Simulation summary

Crystal	Space group	Case	experimental value	Theory	Remark	Calculated band gap [eV]
triclinic AgGaClBr₃	P1	-	-	SOGGA11	-	3.5
orthorhombic ScCuB	Cmcm	(100) face, 3.4 Å thick	-	HSE06	-	0.0
tetragonal CaLa₂O₂	I4/mmm	(101) face, 12.0 Å thick	-	HSE06	-	0.0
Ni2Cu	I41/amd	(001) surface, 20.9 Å film	-	HISS	-	0.0
triclinic ordered Hf₀.₅Zr₀.₅Se₀.₅Te₁.₅	P1	-	-	rVV10	-	0.0
tetragonal Ta₄Rh₅	I4/mmm	(100) face, 12.6 Å thick	-	HSE06	-	0.0
rhombohedral HfS₂	R-3m	nanosheet, 3 ML	HfS2 (P-3m1): band gap 2.06 eV (an indirect gap, at 20 K, by optical transmittance and thermoreflectance, on a single crystal)	HSE06+D3	-	1.9
rhombohedral SrAl	R-3m	-	-	HSE03	-	0.0
rhombohedral BaPdZnAl	R3m	(11-20) face, 6.5 Å thick	-	GGA-PBEsol	-	0.0
tetragonal PdNiSn₄	P4/mmm	(101) face, 7.3 Å thick	-	HSE06	-	0.0
orthorhombic NbPtPd₄	Cmmm	(100) face, 3.9 Å thick	-	rev-vdW-DF2	-	0.0
Cs₂TcBr₆	-	slab model of the (110) surface, slab thickness of about 11 Å, surface indexed in the ordered cell	-	HSE03	doubtful: the run may have ended in a false, metastable or unconverged electronic or spin state	0.0